Computed values

formula & space group & system & lab value & functional & remark & result \\
\hline
CsTbCdSe$_{3}$ & Cmcm, No. 63 & lattice parameters and atomic positions from r2SCAN+rVV10 & band gap 2.6 eV (single crystal, (001) face) & B3LYP & 4f levels left out & calculated bandgap energy 3.43 eV \\
chromia (Cr$_{2}$O$_{3}$) & R$\bar{3}$c, No. 167 & - & C33 362 GPa (eskolaite, 298 K), C44 159 GPa (single crystal) & PBE+U & - & C$_{33}$ 313 GPa; C$_{44}$ 140 GPa; C$_{66}$ 98.9 GPa \\
CaMg2Bi2 & P-3m1 & - & volume 29.57 Å³/atom (173 K, diffraction) & optB86b-vdW & - & cell volume per atom 29.8 Å³/atom \\
m-gallium telluride & - & - & - & r2SCAN0 & the highest polar mode's & long-wavelength transverse optical (TO) phonon frequency 284 cm⁻¹ \\
double perovskite Ca$_{2}$InNbO$_{6}$ & - & - & - & r2SCANh & - & a 5.501 Å; cell length b 5.705 Å; c-axis length 9.637 Å; lattice angle β 124.96 degrees \\
BaCuSF & P4/nmm & - & a = 4.123, c = 9.033 Å & vdW-DF2 & - & a 4.255 Å; c-axis length 9.257 Å \\
BaLa$_{2}$In$_{2}$Se$_{7}$ & Pbam, No. 55 & - & - & PBE & - & cell volume per atom 28.4 Å³/atom \\
full-Heusler Co$_{2}$FeGe & - & - & ordered moment 2.56 μB (for Fe, 5 K, powder neutron diffraction) & optB88-vdW & - & μ$_{spin}$(Co) 1.37 Bohr magnetons; μ$_{spin}$(Fe) 2.82 Bohr magnetons \\
demicheleite-(I) (bismuth sulfoiodide) & - & lattice parameters and atomic positions from r2SCAN+rVV10 & smallest direct gap 1.63 eV (room-temperature photoluminescence peak) & G₀W₀@HSE06 & - & calculated E$_{g}$^dir 2.82 eV \\
SrIn2As2 & P63/mmc & - & - & vdW-DF-cx & - & cell volume per atom 28.1 Å³/atom \\
ZnAs2 & P21/c & - & volume 23.29 Å³/atom (diffraction) & r2SCAN-L & - & cell volume per atom 23.8 Å³/atom \\
tetragonal bismuth oxybromide & P4/nmm, No. 129 & lattice parameters and atomic positions from r2SCAN+rVV10 & band gap 2.75 eV (indirect) & G0W0 and the Wannier-Mott model, for the lowest exciton, which may be dark or indirect & estimated for the indirect exciton, with the direct one at 3.81 eV, and with the binding by the Wannier–Mott model & calculated opt. band gap 3.44 eV \\
zabuyelite (lithium carbonate) & C2/c, No. 15 & - & optical gap 7.5 eV (roughly, between 7.1 and 7.6 eV by the onset's assumed shape, at 295 K, by reflection electron energy loss spectroscopy) & BLYP & - & calculated bandgap energy 5.13 eV \\
GdPd$_{3}$ & Pm$\bar{3}$m, No. 221 & - & formation enthalpy -319 kJ/mol (powder, direct synthesis calorimetry) & PBEsol & - & ΔE$_{f}$ -0.85 eV atom⁻¹ \\
1T-hafnium ditelluride & - & - & a = 3.95, c = 6.66 Å (hexagonal) & optB88-vdW & - & a 3.982 Å; c-axis length 6.763 Å \\
δ-TaN & Fm-3m & - & TaN (P6/mmm): volume 11.28 Å³/atom (diffraction) & PBE0 & - & cell volume per atom 10.5 Å³/atom \\